Crystal; Space group; Case; Method; Remark; Result; lab value
2H-SiC; #186; starting prototype: wurtzite; WC; -; energy relative to the P3m1 structure 3.35 meV/atom; -
WCuPb2O6; #87; +1% axial strain in the [001] direction; DFT (PBEsol); -; magnetic moment 0.08 μB per atom; -
YGa3N4; #38; -; MACE-MPA-0 (machine-learned potential); -; formation energy -0.61 eV per atom; -
Ga3AlO6; R3; -; DFT (PBE); -; theoretical smallest direct gap 3.213 eV; Al0.5Ga1.5O3 (alloy, monoclinic beta, C2/m): band gap = 5.15 eV (film, XPS energy loss onset)
InGaPAs; P3m1; -; PET-MAD-S 1.6 (machine-learned potential); -; "elastic constant C44 28.67 GPa; Poisson's ratio (Hill average) 0.276; Vickers hardness (empirical estimate) 5.142 GPa; longitudinal speed of sound in a polycrystal 4.700 km/s; transverse speed of sound in a polycrystal 2.616 km/s; elastic Debye temperature 299.7 K"; -
AgS3; #229; -; DFT (PBE); without LO-TO splitting; highest zone-center phonon 283 cm⁻¹; -
InSbTe3; -; sheet, +2% uniaxial strain along a shortest lattice vector, other dimensions held; DFT (PBE); -; "energy relative to the unstrained cell 0.954 meV/atom; uniaxial stress, positive in tension 0.530 N/m"; -
NiHgAs; #129; at 1.5 GPa; DFT (PBE); -; theoretical band gap 0.00 eV; -
ε-SnAg3; #59; (001) plane strained biaxially by +1.5%, remaining dimensions unchanged; DFT (PBE); doubtful; energy relative to the unstrained cell 4.172 meV/atom; -
V3Ga3N8; #174; -1.5% axial strain in the [0001] direction; MACE-MPA-0 (machine-learned potential); -; volume 13.3 Å³ per atom; -
RuFe; #166; -; PET-OMat-S (machine-learned potential); not the ground state; formation energy 0.17 eV per atom; -
fluorite-type CoSi2; -; -; DFT-LDA; without LO-TO splitting; highest zone-center phonon 348 cm⁻¹; -
SnZr2SrBa2O9; #156; (0001) plane strained biaxially by +2%, remaining dimensions unchanged; DFT (PBE); -; "mean distance to the nearest neighbour 2.285 Å; shortest distance from Sr to its first shell of neighbours 2.895 Å; longest distance from Sr to its first shell of neighbours 3.028 Å"; -
Ta2Mo2Co11Ni; Amm2; -; MACE-MPA-0 (machine-learned potential); -; bulk modulus 231 GPa; -
Cd3ZnS3Se; Imm2; -; PET-OMat-S (machine-learned potential); -; volume 25.4 Å³ per atom; -
ordered Cd0.5Zn0.5O; #156; -; PET-OMat-S+D3(BJ) (machine-learned potential); -; bulk modulus 110 GPa; -
TaHfCo4Ge4; #65; -; DFT (PBE); -; formation energy -0.23 eV per atom; -
NbTi5C3N3; #156; -1% axial strain in the [1-100] direction; MACE-MPA-0 (machine-learned potential); -; "energy relative to the unstrained cell 1.442 meV/atom; uniaxial stress, positive in tension -4.626 GPa"; -
MoTiNb2Ta2N6; #174; -; SevenNet-0 (machine-learned potential); -; lowest optical phonon at the zone centre (negative if imaginary) 72.40 cm⁻¹; -
MoCr2VN4; #25; -; DFT (PBEsol); -; density of states within about 0.2 eV of the Fermi level 0.522 states/eV per atom; -
Al6Ru4YEu; #191; -; DFT (PBEsol); -; volume 17.0 Å³ per atom; -
Nb2CGe; #166; -; LAK; doubtful: it includes the strain energy of another functional's geometry; formation energy -0.42 eV per atom; -
TaPbS2; P63/mmc; -; PET-OMat-S (machine-learned potential); -; formation energy -0.87 eV per atom; -
Pt2HgV2O8; Fddd; -; PBE+U; -; magnetic moment 0.00 μB per atom; -
AlB4N4P; #8; at 2.5 GPa; rev-vdW-DF2; doubtful; hole mass (harmonic mean over directions) 0.454 m_e; -
MgGeAs2; #33; -; r2SCAN+D3(BJ); -; formation energy -0.35 eV per atom; -
InC; #225; -; r2SCAN meta-GGA; -; volume 13.8 Å³ per atom; -
GaB2As3; #44; biaxial ε_∥ = +1%, (001) plane; r2SCAN meta-GGA; -; lowest optical phonon at the zone centre (negative if imaginary) 111.7 cm⁻¹; -
ordered PbS0.875Se0.125; #10; -; HSE06 hybrid DFT; -; theoretical smallest direct gap 0.889 eV; -
HgPbSTe; #156; -; HSE06 hybrid DFT; -; theoretical smallest direct gap 0.737 eV; -
BN; #187; biaxial ε_∥ = +1%, (0001) plane; GW (G0W0 from PBE); -; theoretical smallest direct gap 5.790 eV; BN (hexagonal (layered), P63/mmc): smallest direct gap = 6.42 eV (film, 300 K, photocurrent excitation spectroscopy)
TiO2-II; #60; biaxial ε_∥ = -2%, (100) plane; GFN1-xTB (tight binding); -; volume 8.9 Å³ per atom; unstrained TiO2 (P42/mnm): volume = 10.39 Å³/atom (300 K, diffraction)